First-principles data

| crystal | symmetry | case | functional | remark | result | lab value |
|---|---|---|---|---|---|---|
| Cd5ZnSe4Te2 | #156 | - | r²SCAN+rVV10 | - | formation energy -0.63 eV/atom | - |
| Sr2ScTaO6 | I4/m | - | MACE-MPA-0 (machine-learned potential) | - | formation energy -3.36 eV/atom | - |
| Mg2Cd2HgSeTe4 | Cm | - | B3PW91 | doubtful: it includes the strain energy of another functional's geometry | energy of mixing from Cd4HgSeTe4 and Mg4HgSeTe4 in the Imm2 structure 0.967 meV/atom | - |
| In2WO6 | #162 | - | r²SCAN | - | formation energy -1.97 eV/atom | - |
| Mg4CdZnO6 | #164 | -2.4% uniaxial deformation along [0001], cell otherwise fixed | r²SCAN | - | mean distance to the nearest neighbour 2.112 Å; shortest distance from Cd to its first shell of neighbours 2.304 Å; longest distance from Cd to its first shell of neighbours 2.304 Å | - |
| Hf2NbRh6Zn3 | #71 | - | WC | doubtful: it includes the strain energy of another functional's geometry | energy of mixing from HfRh2Zn and NbRh2Zn in the Fm-3m structure -3.890 meV/atom | - |
| NaGeSb | #186 | -1% (0001) biaxial strain | HSEsol+SOC | - | volume 26.9 Å³/atom | - |
| NaAg3ZrSe4 | #215 | - | GGA-PBEsol | - | formation energy -0.68 eV/atom | - |
| CaHfIrAl | F-43m | - | HSE06 | - | density 10.22 g/cm³; mean distance to the nearest neighbour 2.848 Å; lattice constant a 6.577 Å; mean distance from the Ca site to its 8 nearest neighbours 2.848 Å | - |
| Zr2TiAu | #131 | - | LDA | - | computed band gap 0.00 eV | - |
| wurtzite BP | - | +0.8% uniaxial deformation along [11-20] | LDA | - | volume 11.4 Å³/atom | unstrained BP (F-43m): volume = 11.68 Å³/atom (diffraction) |
| Mg2Zn2S3Se | #156 | - | r²SCAN | - | formation energy -1.28 eV/atom | - |
| MgGa2Se4 | #111 | - | PBEsol+D3(BJ)-ATM | - | bulk modulus 44 GPa | - |
| Zn3InGaS6 | #160 | - | HSE06 | doubtful: it includes the strain energy of another functional's geometry | formation energy -0.79 eV/atom | - |
| stannite Cu2CdSiTe4 | I-42m | - | GGA-PBEsol | - | volume 27.3 Å³/atom | - |
| Hf2GaC | #194 | - | HSE06 | - | formation energy -0.87 eV/atom | - |
| W2TiSi2C5 | #160 | +3% uniaxial deformation along [0001] | MS1 | - | density of states within about 0.2 eV of the Fermi level 0.328 states/eV per atom | - |
| Cu2TeS | #36 | - | HSE06 | - | lowest optical phonon at the zone centre (negative if imaginary) 33.58 cm⁻¹ | - |
| Mg4ZnSe5 | #87 | - | WC | - | formation energy -1.16 eV/atom | - |
| V3Au | #65 | - | GGA-PBEsol | - | density of states within about 0.2 eV of the Fermi level 1.089 states/eV per atom; mean Fermi velocity 2.652 10⁵ m/s; Drude plasma energy (mean over directions) 4.826 eV; resistivity times mean free path, ρλ (mean over directions) 8.313 10⁻¹⁶ Ω m² | - |
| Cu2ZnCl4 | #111 | - | DD-RSH-CAM | - | computed smallest direct gap 5.370 eV | - |
| Mg2Cd2Zn2Te5Se | #6 | - | r²SCAN-L | doubtful: it includes the strain energy of another functional's geometry | energy of mixing from MgCdZnTe3 and MgCdZnSe3 in the R3m structure -8.134 meV/atom | - |
| BiSbSeTe2 | #10 | -1.5% uniaxial deformation along [010] | r²SCAN+D3(BJ) | without LO-TO splitting | highest zone-center phonon 174 cm-1 | - |
| BiSI | P3m1 | - | PBEsol+D3(BJ) | - | volume 29.8 Å³/atom | BiSI (Pnma): volume = 29.62 Å³/atom (diffraction) |
| Nd3SrN | #221 | - | HSE06 | doubtful: the cells may be in different spin or electronic states, so their differences needn't come from the stated change | magnetic moment 2.36 μB/atom | - |
| Co2NbSi2 | #139 | +2.4% (100) biaxial strain | mBEEF | - | density of states within about 0.2 eV of the Fermi level 0.444 states/eV per atom; energy relative to the unstrained cell 16.46 meV/atom; mean in-plane stress, positive in tension 8.956 GPa | - |
| In2Al4P5Sb | #156 | - | HSE06 | doubtful: it includes the strain energy of another functional's geometry | formation energy -0.48 eV/atom | - |
| WC-type RuB | - | (11-20) biaxial strain, ε∥ = +3.6%, ε⊥ = 0 | WC | - | density of states within about 0.2 eV of the Fermi level 0.303 states/eV per atom; mean Fermi velocity 6.075 10⁵ m/s | - |
| Co2PtPdSi2 | P4mm | +2.25% uniaxial strain along [110], other dimensions held | GGA-PBEsol | - | lowest optical phonon at the zone centre (negative if imaginary) 86.81 cm⁻¹ | - |
| Ti5Ni3 | #123 | - | r²SCAN | - | volume 14.2 Å³/atom | - |
| MgCd3Te4 | #115 | lattice fixed to that of MgZn3Te4 | HSE06 | without LO-TO splitting | highest zone-center phonon 315 cm-1 | - |
| ThOsH6 | R-3m | - | r²SCAN | without LO-TO splitting | highest zone-center phonon 2121 cm-1 | - |